DFT results

compound	symmetry	system	experiment	functional	remark	result
Cu1 Ni1 O2	C2/m, no. 12	(100) surface plane, 9.7 Å thick film	-	r2SCAN+rVV10	doubtful	ionization energy 5.07 eV
Au1 Cu1 Si1	F-43m, no. 216	(110) surface plane, 4.0 Å thick film	-	vdW-DF3-opt1	-	work function 4.80 eV
Mg5 O6 Zn1	P4/mmm, no. 123	Ag_Zn, substituted fraction x = 1/4	-	PBEsol	doubtful	net spin moment of the cell 0.374 μB; largest spin moment on one atom 0.145 μB
Bi1 I1 Se1	P21/m, no. 11	sheet, 3L	Bi1 I1 Se1 (Pnma): electron affinity 4.1 eV (film, UPS ionisation energy minus the measured optical gap)	LDA	-	electron affinity 4.96 eV
Al3 Mn4 Ta1	P4/mmm, no. 123	(110) surface plane, 8.5 Å thick film	-	r2SCAN	-	magnetic moment 1.42 μB per atom
Hf1 Pd3 Se1 Te7	P3m1, no. 156	Pb_Pd (site 3 of 3), substituted fraction x = 1/9	-	r2SCAN+rVV10	-	lattice constant a 4.001 Å; lattice constant c 23.06 Å; mean distance from the doped site to its 6 nearest neighbours 3.059 Å; change in volume per atom 3.295 %
Fe1 Hf3 Rh2	P4/mmm, no. 123	(110) surface plane, 8.8 Å thick film	-	r2SCAN	doubtful	density of states within about 0.2 eV of the Fermi level 0.541 states/eV per atom; largest spin moment on one atom 1.951 μB
Cs1 F7 H1 I1	P-1, no. 2	-	-	PET-MAD-S 1.6 (machine-learned potential)	-	formation energy -2.04 eV per atom
Bi3Se3O	P63/m	F substituting for O, 1 in 4	-	LDA	doubtful	density of states within about 0.4 eV of the Fermi level 0.388 states/eV per atom
O1 P2 S3 Sc6	P-1, no. 2	V_Sc^{0} (next to 2 O, 1 P and 3 S), 36-atom supercell, elemental reference states	-	vdW-DF3-opt2	doubtful: it includes the strain energy of another functional's geometry	formation energy 1.43 eV
Ga1 Ge1 Pt1	F-43m, no. 216	(110) surface plane, 8.4 Å thick film	-	PBEsol	doubtful	density of states within about 0.2 eV of the Fermi level 0.512 states/eV per atom
Hf2 Ti7 Zn10 Zr1	I4mm, no. 107	-	-	r2SCAN	-	calculated band gap 0.00 eV
Ac1 Se2 Tl1	R-3m, no. 166	-	-	r2SCAN	-	volume 34.6 Å³ per atom
La2Ru2Ir2As3P	C2	-	-	OFR2	-	density of states within about 0.4 eV of the Fermi level 0.524 states/eV per atom
F3 Pd1	P321, no. 150	(10-10) surface plane, 10.9 Å thick film	-	PET-MAD-S 1.6 (machine-learned potential)	-	surface energy 0.34 J/m²
Br1 H3 O1	R3m, no. 160	sheet, 2L	-	HSE06+D3	-	calculated smallest direct gap 5.918 eV
Au1 Ir1 Ti4	P4/mmm, no. 123	(110) surface plane, 8.6 Å thick film	-	r2SCAN	-	surface energy 2.13 J/m²
Al1 In1 Si2 Sr3	Imm2, no. 44	(010) surface plane, 11.9 Å thick film	-	r2SCAN	-	work function 3.36 eV
spinel ZnGa2O4	-	C_Zn, substituted fraction x = 1/4	-	HSE06	doubtful: it includes the strain energy of another functional's geometry	substitution energy 6.30 eV
InAl5P4Sb2	P3m1	Te substituting for Sb (next to 1 Al and 3 In), 1 in 6	-	r2SCAN	-	density of states within about 0.4 eV of the Fermi level 0.179 states/eV per atom
F2 O6 P2 Te1	P-3, no. 147	V_F^{0}, 33-atom supercell, elemental reference states	-	SevenNet-0+D3(BJ) (machine-learned potential)	-	formation energy 3.50 eV
Mg2PdAu6	C2/m	(010) surface, 5.9 Å film	-	rev-vdW-DF2	doubtful: it includes the strain energy of another functional's geometry	surface energy 1.38 J/m²
Cl3 Li2 Tl1	Immm, no. 71	(010) surface plane, 10.2 Å thick film	-	LDA	-	electron affinity 3.10 eV
In2 Pd3 Zn1	P4/mmm, no. 123	-	-	SevenNet-l3i5 (machine-learned potential)	doubtful: it relaxed to a cell whose proportions differ from the given one's by over 8%	lowest optical phonon at the zone centre (negative if imaginary) 52.06 cm⁻¹